DFT results

Formula & Space group & Method & Bulk elastic modulus [GPa] & observed \\
\hline
Rb$_2$BaAu$_4$ & No. 122 & r2SCAN & 17 & - \\
LiCuCdGeS$_4$ & No. 7 & r2SCAN & 57 & - \\
TmV$_{17}$B$_{36}$ & No. 191 & PBEsol & 290 & - \\
β-disilver telluride & - & r2SCAN+rVV10 & 65 & bulk modulus 66.48 GPa (monoclinic beta-Ag2Te, powder, 300 K, high-pressure XRD) \\